DFT results

Zr2S3 (No. 148), H_i^{0}, 40-atom cell, Zr-rich by PET-OMat-S (machine-learned potential) -> energy of formation 0.48 eV
CuPt2Co(100) surface (No. 139), 3.8 Å film by vdW-DF-C09 -> electronic DOS in a window of about ±0.2 eV centered on the Fermi energy 1.285 states/eV per atom, spin polarization ratio near the Fermi energy -62.64 %, maximum site-projected spin moment 2.025 Bohr magnetons
ordered PbS0.75Se0.25(010) surface (No. 11), 10.5 Å film by HSE06 -> ⟨dNN⟩ 2.703 Å, film thickness measured between the outermost atomic centers 8.553 Å, shortest interatomic distance d_min 2.578 Å
TiZrMgO5 (No. 36) by HSE06 -> formation enthalpy -3.25 eV atom⁻¹
BeCs2O2 (No. 12) by GGA-PBEsol -> conduction-band effective mass 0.39 m_e
D019 Ir3W by r²SCAN -> lattice constant a 5.516 Å, unit-cell parameter c 4.409 Å; vs experiment: a = 5.496, c = 4.39 Å (diffraction)
AlLa3Mg(001) surface (No. 63), 10.9 Å film by r2SCAN+D3(BJ)+SOC -> WF 3.23 eV
HfZr2TaSe8 (C2/m) by r2SCAN+D3(BJ) -> electronic DOS in a window of about ±0.4 eV centered on the Fermi energy 0.290 states/eV per atom
Zn3CdS3Te(010) surface (No. 8), 9.9 Å film by HSE06 -> computed Eg^dir 2.671 eV
wurtzite-derived Zn2PN3, Sb_N (next to 1 P), 1 in 18 by GGA-PBEsol -> computed maximum gap around the Fermi energy 1.298 eV, computed ε(lowest unoccupied) − ε(highest occupied) 1.298 eV; vs experiment: undoped Zn2PN3 (Cmc21): band gap = 3.7 eV (powder, diffuse reflectance)
Li2BrI (I-42d), (110) surface, 6.4 Å film by HSE06 -> computed Eg^dir 5.593 eV
1T'-MoTe2 by r2SCAN+D3(BJ) -> average volume per atom 25.7 Å3/atom; vs experiment: MoTe2 (P63/mmc): volume = 24.96 Å³/atom (diffraction)